{"formula": "Ga2AlP3", "sg": "P3m1", "xc": "PET-OMAD-S+D3(BJ) (machine-learned potential)", "shear modulus (Hill average) [GPa]": 43.96, "Young's modulus (Hill average) [GPa]": 112.6, "elastic constant C11 [GPa]": 153.9, "elastic constant C12 [GPa]": 56.29, "elastic constant C13 [GPa]": 46.29, "elastic constant C33 [GPa]": 162.8}
{"formula": "InSbPAs", "sg": "No. 25", "xc": "PBE", "volume [Å³ per atom]": 24.6}
{"formula": "WVS₂Te₂", "sg": "No. 156", "xc": "PBE+D3(BJ)", "density of states at the Fermi level [states/eV per atom]": 0.277, "spin polarisation near the Fermi level [%]": -50.93, "largest spin moment on one atom [μB]": 0.644}
{"formula": "Hg4SeTe3", "sg": "P-4m2", "xc": "PBEsol", "shear modulus (Hill average) [GPa]": 13.60, "Young's modulus (Hill average) [GPa]": 36.98, "elastic constant C11 [GPa]": 67.54, "elastic constant C12 [GPa]": 26.60, "elastic constant C13 [GPa]": 38.59, "elastic constant C33 [GPa]": 52.53}
{"formula": "Re3B", "sg": "Cmcm", "case": "at 6 GPa", "xc": "PW91", "density of states within about 0.2 eV of the Fermi level [states/eV per atom]": 0.548}
{"formula": "Al₄Se₃S", "sg": "No. 156", "xc": "PET-MAD-S 1.6+D3(BJ) (machine-learned potential)", "formation energy [eV per atom]": -0.86}
{"formula": "Li7TaO6", "sg": "R3", "case": "+0.5% biaxial strain in the (0001) plane", "xc": "PBE", "calculated band gap [eV]": 4.43}
{"formula": "GeSi₂O₆", "sg": "No. 5", "case": "under biaxial strain of +2% in the (001) plane, other dimensions fixed", "xc": "PBEsol", "energy relative to the unstrained cell [meV/atom]": 1.791, "mean in-plane stress, positive in tension [GPa]": 1.480}
{"formula": "AgSbBr₄", "case": "two-dimensional (2D) nanosheet", "xc": "HSE06", "calculated smallest direct gap [eV]": 2.424}
{"formula": "Sc2AlGaO6", "sg": "R3", "xc": "PET-OMat-S (machine-learned potential)", "volume [Å³ per atom]": 10.6}
{"formula": "Ba₃RuMn₂O₉", "sg": "No. 8", "xc": "PBE+U", "volume [Å³ per atom]": 14.1}
{"formula": "TiAl", "sg": "P-6m2", "case": "+2% biaxial strain in the (0001) plane", "xc": "MEAM (force field)", "remark": "without LO-TO splitting", "highest zone-center phonon [cm⁻¹]": 447}
{"formula": "InYAlN3", "sg": "P21", "xc": "GW (G₀W₀@PBE)", "calculated band gap [eV]": 3.05}
{"formula": "alpha-Sn", "sg": "No. 227", "measured": "volume 34.19 Å³/atom (diffraction)", "xc": "PBEsol", "volume [Å³ per atom]": 34.9}
{"formula": "ThPt₂Ge₂", "sg": "No. 139", "xc": "PET-OMat-S (machine-learned potential)", "remark": "without LO-TO splitting", "highest zone-center phonon [cm⁻¹]": 249}
{"formula": "CaF2", "sg": "Fm-3m", "case": "+0.5% biaxial strain in the (111) plane", "xc": "LDA", "hole mass (harmonic mean over directions) [m_e]": 1.808, "energy relative to the unstrained cell [meV/atom]": 0.272, "mean in-plane stress, positive in tension [GPa]": 0.763}
{"formula": "TiSiO₄", "sg": "No. 113", "xc": "r²SCAN", "hole mass (harmonic mean over directions) [m_e]": 1.888}
{"formula": "Janus SnSSe", "case": "at 1.5 GPa", "xc": "PBE+D3(BJ)", "lattice constant a [Å]": 3.733, "lattice constant c [Å]": 5.719, "density [g/cm³]": 5.526, "mean distance to the nearest neighbour [Å]": 2.633, "shortest distance from Sn to its first shell of neighbours [Å]": 2.605, "longest distance from Sn to its first shell of neighbours [Å]": 2.689}
{"formula": "WVSeTe₃", "sg": "No. 156", "case": "at the lattice parameters of WMoSeTe₃", "xc": "rSCAN", "remark": "doubtful", "density of states within about 0.2 eV of the Fermi level [states/eV per atom]": 0.190, "spin polarisation near the Fermi level [%]": 47.47}
{"formula": "TiMo2VTe8", "sg": "Pm", "xc": "PBE+D3(BJ)", "density of states within about 0.4 eV of the Fermi level [states/eV per atom]": 0.515}
{"formula": "Cu2InScO4", "sg": "P-3m1", "xc": "PBEsol", "volume [Å³ per atom]": 13.1}
{"formula": "ScZnInO₄", "sg": "No. 160", "xc": "PBE", "electron effective mass [electron masses]": 0.26}
{"formula": "CoCuGeSi", "sg": "Pmc21", "case": "-2.4% uniaxial strain along [010]", "xc": "PBEsol", "density of states within about 0.2 eV of the Fermi level [states/eV per atom]": 0.298, "energy relative to the unstrained cell [meV/atom]": 3.332, "uniaxial stress, positive in tension [GPa]": -3.157}
{"formula": "ScGaAl₂N₄", "sg": "No. 99", "xc": "PBE", "hole mass (harmonic mean over directions) [m_e]": 0.315, "shear modulus (Hill average) [GPa]": 157.8, "Young's modulus (Hill average) [GPa]": 379.7, "elastic constant C11 [GPa]": 457.7, "elastic constant C12 [GPa]": 31.19}